Computed values

ZrSe₂ (space group No. 225) | DFT (LDA) | mean Fermi velocity: 3.235 10⁵ m/s
WIrO4 (space group Cmmm) | PET-OMat-S (machine-learned potential) (remark: doubtful: it relaxed to a cell whose proportions differ from the given one's by over 8%; without LO-TO splitting) | highest zone-center phonon frequency: 761 cm-1
spinel Sn3N4 (space group Fd-3m), at 9 GPa | DFT-PBEsol | volume: 13 Å³/atom
GeS, free-standing 2D crystal | rev-vdW-DF2 | electron affinity: 3.5 eV
HfSSe, sheet, +2.25% biaxial strain in its plane | rSCAN (remark: doubtful) | ionization energy: 6.4 eV
NaHgSb (space group No. 194) | PET-MAD-S 1.6+D3(BJ) (machine-learned potential) | lowest optical phonon at the zone centre (negative if imaginary): -54.15 cm⁻¹
InSn (space group No. 221) | DFT-PBEsol | volume: 26 Å³/atom
CSi3O8 (space group C2) | DFT-PBEsol | mean distance from the C site to its 4 nearest neighbours: 1.391 Å
VHfCN (space group No. 160), -1.5% equibiaxial strain in (0001), other strain components zero | SevenNet-l3i5 (machine-learned potential) | energy relative to the unstrained cell: 11.06 meV/atom | mean in-plane stress, positive in tension: -11.59 GPa
Mg₁₄AgSb (space group No. 187), uniaxial strain ε = +2% along [0001] | DFT-r2SCAN | mean transverse strain: -0.328 %
TaC (space group P3m1) | DFT-PBE | density of states within about 0.2 eV of the Fermi level: 0.477 states/eV per atom
C11b Hf₂Cu | PET-OMat-S (machine-learned potential) | volume: 19 Å³/atom; vs experiment: volume 18.64 Å³/atom (diffraction)